Simulation summary

| crystal | symmetry | case | theory | remark | result | experimental value |
|---|---|---|---|---|---|---|
| CuAgNiGa | No. 216 | - | SevenNet-l3i5 (machine-learned potential) | without LO-TO splitting | maximum zone-center phonon frequency (no LO-TO splitting) 181 1/cm | - |
| CsBrF | No. 139 | +1.5% biaxial strain in (001), no Poisson relaxation | PBEsol | doubtful | direction-averaged hole mass mh (harmonic mean) 2.895 m0 | - |
| CuBiCl4 | C2/m | - | optB88-vdW | - | atomic volume 24.6 Å³/atom | - |
| cubic perovskite SrTiO3 | - | under biaxial strain of +0.8% in the (001) plane | LDA | - | calculated minimum direct band gap 2.099 eV | unstrained SrTiO3 (perovskite, Pm-3m): smallest direct gap 3.75 eV (ellipsometry) |